Calculated properties

## Al2Si2S3O3 (P1)
DFT (PBEsol) results
bulk modulus: 100 GPa

## SrFeCoSi2 (I-4m2)
DFT (PBEsol) results
bulk modulus: 87 GPa

## TiAl8 (#139)
DFT (PBEsol) results
bulk modulus: 93 GPa

## La2Pd2Ge (P4/mbm)
MACE-MPA-0 (machine-learned potential) results
bulk modulus: 70 GPa

## Mo3SnS7Te (#156)
rVV10 results
bulk modulus: 51 GPa

## Mg4VN4 (#215)
DFT (PBEsol) results
bulk modulus: 133 GPa

## Li4CaSc3 (Cmmm)
HSE06 hybrid DFT results
bulk modulus: 31 GPa

## MgCdHg3Te5 (Imm2)
DFT (PBEsol) results
bulk modulus: 40 GPa

## gamma′-GaSe
r2SCAN+D3(BJ) results
bulk modulus: 31 GPa
measured: GaSe (P-6m2): bulk modulus 34 GPa (give or take 2, by compression)

## Ta8Au (#139)
EAM (force field) results
bulk modulus: 177 GPa

## Sc2Pd2Pt2Zn3 (Cm)
PET-OMat-S (machine-learned potential) results
bulk modulus: 128 GPa

## Zr5Te2S2 (#12)
PET-OMat-S (machine-learned potential) results
bulk modulus: 69 GPa

## SrCa2Al (P4mm)
SevenNet-0 (machine-learned potential) results
bulk modulus: 20 GPa

## La3PAs2 (#71)
DFT (PBEsol) results
bulk modulus: 72 GPa

## CoPt4 (#166)
DFT (PBEsol) results
bulk modulus: 273 GPa

## Nb3MoRu (#63)
DFT (PBEsol) results
bulk modulus: 234 GPa